Calculated properties

PBEsol run on sodium lutetium sulfide [#166] finished: ΔH_f = -1.85 eV per atom
PBEsol+D3(BJ) run on AuPb2Sn2 [Ccc2] (remark: doubtful: it includes the strain energy of another functional's geometry) finished: ΔH_f = -0.06 eV per atom
rev-vdW-DF2 run on GeWS₃Se [#156] finished: ΔH_f = -0.39 eV per atom
PET-MAD-S 1.6 (machine-learned potential) run on WNbC [#160] finished: ΔH_f = -0.30 eV per atom
PET-OMAD-S (machine-learned potential) run on TaNb₂P₃ [#164] finished: ΔH_f = -0.62 eV per atom
PBEsol run on In₃Sb [#25] finished: ΔH_f = 0.03 eV per atom
PET-OMat-S (machine-learned potential) run on stannite Cu₂ZnGeTe₄ finished: ΔH_f = -0.19 eV per atom
PET-OMat-S (machine-learned potential) run on Mo₈N₅ [#65] finished: ΔH_f = -0.33 eV per atom
LDA run on ZrTiS₄ [#11] finished: ΔH_f = -1.60 eV per atom
PBE run on Hf3GeO8 [P4/mmm] finished: ΔH_f = -2.71 eV per atom
LDA run on Zr₃Si₃N₈ [#146] (remark: doubtful: it includes the strain energy of another functional's geometry) finished: ΔH_f = -1.44 eV per atom
PW91 run on 8H-carborundum, P63mc (form 1) before relaxation (remark: doubtful: it includes the strain energy of another functional's geometry) finished: ΔH_f = -0.26 eV per atom; vs observed: SiC (phase not stated): formation enthalpy -15 kcal/mol, or -0.325 eV/atom (298 K)
PBE run on Hf₂ZrNbSe₈ [#115] finished: ΔH_f = -0.89 eV per atom
PBEsol run on Rb₂SnPbI₆ [#123] finished: ΔH_f = -1.09 eV per atom
PET-OMat-S (machine-learned potential) run on V₃In₂N [#213] finished: ΔH_f = -0.13 eV per atom
SevenNet-l3i5+D3(BJ) (machine-learned potential) run on H₄MgZnO₄ [#12] finished: ΔH_f = -1.48 eV per atom
SevenNet-0+D3(BJ) (machine-learned potential) run on SnSi3O8 [C2/m], C2/m order finished: ΔH_f = -2.42 eV per atom
r2SCAN+D4 run on HgS [P63/mmc] (remark: doubtful: it includes the strain energy of another functional's geometry) finished: ΔH_f = -0.02 eV per atom; vs observed: HgS (α (cinnabar), P3121): formation enthalpy -58.2 kJ/mol (298 K)
PET-MAD-S 1.6 (machine-learned potential) run on zirconium(IV) telluride [#36] (remark: doubtful: it includes the strain energy of another functional's geometry) finished: ΔH_f = -1.04 eV per atom; vs observed: ZrTe2 (P-3m1): formation enthalpy -294.1 kJ/mol, or -1.016 eV/atom (powder, 298.15 K, fluorine combustion calorimetry)
PBE run on SnSiGe₂O₈ [#2] finished: ΔH_f = -1.81 eV per atom
MACE-MPA-0 (machine-learned potential) run on CaCdBe6S8 [P-42m] finished: ΔH_f = -0.94 eV per atom
PBE run on YAl₃Te₄ [#97] finished: ΔH_f = -0.37 eV per atom
MACE-MPA-0 (machine-learned potential) run on TiV₂NbSi₈ [#25] finished: ΔH_f = -0.41 eV per atom
MACE-MPA-0 (machine-learned potential) run on CdCu₃Sn₂O₈ [#44] finished: ΔH_f = -1.18 eV per atom